First-principles data

- Ca4Cu3O7 (Immm): PBE formation energy -1.9 eV per atom
- La2GeI2 (R-3m): PBE formation energy -1.3 eV per atom
- CsAgF5 (Cmmm): r2SCAN formation energy -1.7 eV per atom
- Fe5TiS8 (R-3m): r2SCAN formation energy -0.7 eV per atom
- LiBOF2 (C2221): rev-vdW-DF2 formation energy -2.8 eV per atom
- YbTa4Ge4 (P-1): r2SCAN formation energy -0.5 eV per atom
- Fe(OH)F2 (I41/amd): r2SCAN+U formation energy -2.0 eV per atom
- V2O3 (I41/amd): PBE formation energy -1.8 eV per atom; vs observed: V2O3 (hexagonal, R-3c): formation enthalpy -1218.8 kJ/mol (298 K)
- BaCaPb (Pnma): r2SCAN formation energy -0.8 eV per atom
- LuAgHgF6 (P-6): HSE06 formation energy -2.6 eV per atom
- PbBi2TiO6 (P21): r2SCAN formation energy -1.9 eV per atom
- NiAs-type NiBi (P63/mmc): r2SCAN formation energy 0.0 eV per atom; vs observed: formation enthalpy -7.8 kJ/mol
- RbK5S3 (Imm2): r2SCAN formation energy -1.3 eV per atom
- K2PaF7 (C2/c): r2SCAN formation energy -3.8 eV per atom
- La2CoNiI (P-6m2): r2SCAN formation energy -0.7 eV per atom
- high-pressure hexagonal Li2CO3: r2SCAN formation energy -2.0 eV per atom; vs observed: Li2CO3 (C2/c): formation enthalpy -2.094 eV/atom (298 K)
- Sc3Hg4C (Immm): r2SCAN formation energy -0.4 eV per atom
- HfO2 (C2/m): PBEsol formation energy -3.4 eV per atom; vs observed: HfO2 (phase not stated): formation enthalpy -271.5 kcal/mol (298 K)
- TiTa4SiC4 (P63mc): PBE formation energy -0.6 eV per atom
- Pb3Ir2Te3 (R-3): r2SCAN+rVV10 formation energy -0.3 eV per atom
- AuIn2 (P-3m1): PBE formation energy -0.2 eV per atom; vs observed: AuIn2 (Fm-3m): formation enthalpy -18 kcal/mol, or -0.26 eV/atom (298.15 K)
- K3Mo6O16 (Pmma): r2SCAN formation energy -2.1 eV per atom
- Li4PrZnSb3 (R3m): r2SCAN+rVV10 formation energy -0.8 eV per atom
- Li4Ir3SnC (P63): r2SCAN formation energy -0.2 eV per atom
- Ag2La2Ti3O10 (I4/mmm): r2SCAN formation energy -2.9 eV per atom
- Gd6BSb2 (P-62m): PBE formation energy -0.6 eV per atom
- β-SrAl2O4 (P6322): r2SCAN formation energy -3.3 eV per atom; vs observed: SrAl2O4 (P21): formation enthalpy -2325 kJ/mol (298 K, Barin's thermochemical tables)
- CaB2O4 (P21/c): r2SCAN formation energy -2.9 eV per atom; vs observed: CaB2O4 (orthorhombic, Pbcn): formation enthalpy -2031 kJ/mol
- Ca3La2Pb3 (P63/mcm): PBE formation energy -0.6 eV per atom
- PtS2 (Pbca): r2SCAN+rVV10 formation energy -0.4 eV per atom; vs observed: PtS2 (P-3m1): formation enthalpy -108.8 kJ/mol
- RbGaH2 (Pnma): r2SCAN formation energy -0.3 eV per atom
- KFeIrF7 (Imma): r2SCAN formation energy -2.3 eV per atom